First-principles data

With hybrid DFT (HSE06), we obtain for CdKLiSe2 (C2/m, no. 12) a mean distance from the Se site to its first shell of neighbours of 2.633 Å.
With DFT (r2SCAN), we obtain for Nb6Al2C (Immm) (on the lattice of V6Al2C) a density of states within about 0.2 eV of the Fermi level of 0.537 states/eV per atom.
With DFT (PBEsol), we obtain for Li2PbF6 (P-31m) a bulk modulus of 59 GPa.
With DFT (PBEsol), we obtain for Mo (-0.75% biaxial strain in the (111) plane) a density of states within about 0.2 eV of the Fermi level of 0.613 states/eV per atom, a mean Fermi velocity of 8.091 10⁵ m/s, an energy relative to the unstrained cell of 2.709 meV/atom and a mean in-plane stress, positive in tension of -3.252 GPa.
With PET-MAD-S 1.6 (machine-learned potential), we obtain for A15 AuV3 (+1.5% biaxial strain in the (111) plane) a volume of 14.4 Å³ per atom. Experimentally, unstrained AuV3 (Pm-3m) has a volume of 15.57 Å³/atom (diffraction).
With DFT (r2SCAN), we obtain for As2MnNiSr (I-4m2, no. 119) a bulk modulus of 60 GPa.
Calculations on AgBiSe2 (R3m) with hybrid DFT (HSE06) yield an energy of formation of -0.22 eV per atom. Experimentally, AgBiSe2 (P-3m1) has a formation enthalpy of -94.1 kJ/mol (298 K, EMF).
Calculations on InLiNbRh (F-43m, no. 216) with hybrid DFT (HSE06) yield a calculated band gap of 1.10 eV.